DFT results

| Compound | Space group | Case | Method | Remark | Result | expt. |
|---|---|---|---|---|---|---|
| Hf<sub>4</sub>Fe<sub>3</sub>Rh | #123 | - | MACE-MPA-0 (machine-learned potential) | - | average volume per atom 15.9 Å³/atom | - |
| LaRuSi<sub>2</sub> | #63 | - | PBEsol | - | K<sub>0</sub> 124 GPa | - |
| M-Nb2O5 | I4/mmm | -2% uniaxial strain along [110] | r2SCAN | - | average volume per atom 14.0 Å³/atom | unstrained Nb2O5 (I4/mmm): volume 14.29 Å³/atom (diffraction) |
| Ag<sub>5</sub>Mn<sub>2</sub>Sb | #139 | in the Pd<sub>5</sub>Mn<sub>2</sub>Sb lattice | HSE06 | - | net magnetic moment μ 0.00 Bohr magnetons per atom | - |
| Sc3IrO6 | R-3 | - | r2SCAN-L | - | theoretical band gap E<sub>g</sub> 2.26 eV | - |
| La<sub>2</sub>ScGaO<sub>6</sub> | #12 | in the La<sub>2</sub>ScAlO<sub>6</sub> lattice | HSE06 | - | theoretical minimum direct energy gap 5.795 eV; hole effective mass (harmonic mean over directions) 1.165 m0 | - |
| NbMo<sub>2</sub>Ge<sub>2</sub>Si<sub>4</sub> | #42 | - | r2SCAN | - | average volume per atom 14.3 Å³/atom | - |
| HfZr<sub>2</sub>Se<sub>6</sub> | #163 | biaxially strained by -1% in the (0001) plane | GLLB-SC | - | theoretical band gap E<sub>g</sub> 0.91 eV | - |
| Hf<sub>6</sub>Al<sub>2</sub>C | #225 | - | MS1 | doubtful: it includes the strain energy of another functional's geometry | formation energy from the elements -0.34 eV/atom | - |
| SbSe<sub>2</sub> | #12 | biaxially strained by -1% in the (001) plane | rVV10 | - | average volume per atom 28.3 Å³/atom | - |
| KTP-type RbTiPO<sub>5</sub> | - | at 2.5 GPa | HSE06 | - | theoretical minimum direct energy gap 4.873 eV; hole effective mass (harmonic mean over directions) 1.832 m0 | RbTiPO5 (Pna21) at ambient pressure: optical gap 3.35 eV (along b, polarized transmission) |
| CdVF<sub>6</sub> | #225 | NM calculation | WC | - | average volume per atom 16.6 Å³/atom | - |
| FeIr<sub>4</sub>In<sub>3</sub> | #123 | in the FeIr<sub>4</sub>Al<sub>3</sub> lattice | r2SCAN-L | - | near-Fermi-level density of states (DOS, window half-width ≈ 0.2 eV) 0.574 states/eV per atom; spin polarisation of the electronic states near the Fermi level -60.36 %; largest atomic spin magnetic moment 3.048 μ_B | - |
| ordered LiCl<sub>0.5</sub>I<sub>0.25</sub>Br<sub>0.25</sub> | #82 | - | PET-OMAD-S+D3(BJ) (machine-learned potential) | - | formation energy from the elements -1.76 eV/atom | - |
| MoCo<sub>3</sub>Pt<sub>4</sub> | #139 | - | r2SCAN | doubtful: two programs disagree under PBEsol | net magnetic moment μ 0.86 Bohr magnetons per atom | - |
| ordered WSe<sub>0.25</sub>Te<sub>1.75</sub> | #6 | under uniaxial strain of +2.4% in the [100] direction, other dimensions fixed | rev-vdW-DF2 | - | m<sub>e</sub>* 0.63 m0 | - |
| AlSiSb | #164 | - | r2SCAN+rVV10 | doubtful: it includes the strain energy of another functional's geometry | formation energy from the elements 0.07 eV/atom | - |
| Ag<sub>4</sub>Cd<sub>2</sub>Sn<sub>2</sub>SOTe<sub>6</sub> | #8 | - | MACE-MPA-0 (machine-learned potential) | - | lowest zone-centre optic mode frequency (negative when imaginary) 28.41 1/cm | - |
| ZnSnN2 | Pna21 | on the lattice of ZnGeN2 | GLLB-SC | - | m<sub>e</sub>* 0.13 m0 | - |
| FeCoPt | #62 | - | r2SCAN | - | net magnetic moment μ 1.73 Bohr magnetons per atom | - |
| CsPbCO3H | P-6m2 | at 4.5 GPa | r2SCAN | - | theoretical minimum direct energy gap 1.298 eV | - |
| In<sub>3</sub>P<sub>2</sub>Sb | #139 | at 2 GPa | PBEsol | - | average volume per atom 22.3 Å³/atom | - |
| NbV<sub>4</sub>Rh<sub>5</sub> | #123 | under uniaxial strain of +2.4% in the [100] direction, other dimensions fixed | PBEsol | - | theoretical band gap E<sub>g</sub> 0.00 eV | - |
| AgFeRh<sub>4</sub>Al<sub>2</sub> | #123 | - | r2SCAN+rVV10 | - | net magnetic moment μ 0.60 Bohr magnetons per atom | - |
| HgMn<sub>3</sub>Se<sub>3</sub>Te | #156 | FM state | HSE06 | - | theoretical band gap E<sub>g</sub> 1.00 eV | - |
| CsNa2PO4 | I-42m | - | HSE06 | - | theoretical minimum direct energy gap 5.705 eV | - |
| AuAgSn4 | I-4m2 | - | WC | doubtful: it includes the strain energy of another functional's geometry | formation energy from the elements 0.01 eV/atom | - |
| MoTa<sub>2</sub>Nb<sub>4</sub> | #12 | at 6 GPa | r2SCAN | - | lattice parameter a 10.25 Å; lattice parameter b 3.240 Å; c lattice constant 7.315 Å; density ρ 11.48 g/cc; average distance from each atom to its closest neighbor 2.753 Å; distance from tantalum to the closest atom in its first coordination shell 2.739 Å | - |
| nickel monogermanide | #12 | - | r2SCAN | - | near-Fermi-level density of states (DOS, window half-width ≈ 0.2 eV) 0.366 states/eV per atom; ⟨v<sub>F</sub>⟩ 6.045 10⁵ m/s; ΔE relative to P213 -40.22 meV per atom | - |
| Cr5Ge3 | I4/mcm | - | WC | - | near-Fermi-level density of states (DOS, window half-width ≈ 0.4 eV) 1.080 states/eV per atom | - |
| Fe<sub>2</sub>Co<sub>9</sub>Pd | #156 | - | PBEsol | - | net magnetic moment μ 1.63 Bohr magnetons per atom | - |
| Mn<sub>6</sub>NiBi<sub>2</sub> | #189 | biaxially strained by -2% in the (10-10) plane | r2SCAN | - | c lattice constant 3.371 Å; density ρ 8.102 g/cc; average distance from each atom to its closest neighbor 2.582 Å; distance from manganese to the closest atom in its first coordination shell 2.453 Å; largest Mn–ligand distance in the first coordination shell 2.553 Å; out-of-plane strain ε<sub>⊥</sub> for the (10-10) orientation 2.326 % | - |